First-principles data

| compound | space group | functional | transverse wave speed c$_{T}$ in a polycrystalline solid [km/s] | θ$_{D}$^el [K] | lab value |
|---|---|---|---|---|---|
| Zn$_{3}$Si (zinc silicide) | Cmmm | BEEF-vdW | 1.452 | 196.3 | - |
| Ta-Pt compound TaPt | Cmcm | BEEF-vdW | 1.631 | 213.9 | - |
| BaSnS$_{2}$ (barium tin sulfide) | P2$_{1}$/m | GGA-PBEsol | 1.796 | 196.3 | BaSnS2 (monoclinic, P21/c): Debye temperature = 198 K (powder, calorimetric, heat capacity) |
| Al$_{4}$NAs$_{2}$P | R3m | HSE | 3.092 | 388.3 | - |
| Cs$_{3}$RbPd$_{2}$Se$_{4}$ (cesium rubidium palladium selenide) | C2 | GGA-PBEsol | 1.460 | 155.7 | - |
| Si$_{5}$GeP$_{8}$ | R-3m | MACE-MPA-0 (machine-learned potential) | 3.347 | 430.7 | - |
| Pd-Au-Al-In compound Pd$_{8}$Au$_{2}$AlIn | P-1 | MACE-MPA-0 (machine-learned potential) | 1.773 | 236.3 | - |
| Sr3FeNb2O9 | P-3m1 | r²SCAN | 3.687 | 523.7 | - |
| BaY2O3 | C2/m | GGA-PBEsol | 3.441 | 456.3 | - |
| Ti$_{2}$IrRhSb$_{2}$ (titanium iridium rhodium antimonide) | P-4m2 | GGA-PBEsol | 2.627 | 329.7 | - |
| Rb$_{2}$Na$_{2}$MgZn$_{3}$As$_{4}$ | Fmm2 | GGA-PBEsol | 1.900 | 216.2 | - |
| Nb-Mo compound NbMo$_{3}$ | Immm | HSE | 3.399 | 449.7 | - |
| MgZn$_{3}$S$_{2}$Te$_{2}$ | C2 | MACE-MPA-0 (machine-learned potential) | 2.198 | 248.9 | - |
| MgBiS2I | C2/m | GGA-PBEsol | 2.098 | 237.5 | - |
| Ni2PdSn | P4/mmm | GGA-PBEsol | 2.740 | 382.6 | - |
| CuAgZnSiSTe$_{3}$ | P1 | PET-MAD-S 1.6 (machine-learned potential) | 1.995 | 225.5 | - |